Simulation summary

Formula & Space group & Method & V/N [A^3/atom] & observed \\
\hline
AlB2-type MnB$_2$ & - & DFT-r2SCAN & 8 & volume = 7.92 Å³/atom (diffraction) \\
monoclinic VTaGe$_2$ & C2/c, #15 & DFT-r2SCAN & 16 & - \\
orthorhombic H$_3$O$_2$Fe$_2$As$_4$F$_{25}$ & Pmc2$_1$, #26 & r2SCAN+U+rVV10 & 12 & - \\
Ga2ZrO3 & Pc & DFT-r2SCAN & 14 & - \\
orthorhombic SO$_2$ & Aea2, #41 & r2SCAN+rVV10 & 17 & volume = 18.45 Å³/atom (143 K, diffraction) \\
trigonal TaSnAlO$_6$ & P321, #150 & r2SCAN+rVV10 & 11 & - \\
monoclinic YCF$_7$ & P2$_1$, #4 & r2SCAN+rVV10 & 13 & - \\
tetragonal GeMoO$_4$ & I4$_1$md, #109 & r2SCAN+U & 10 & - \\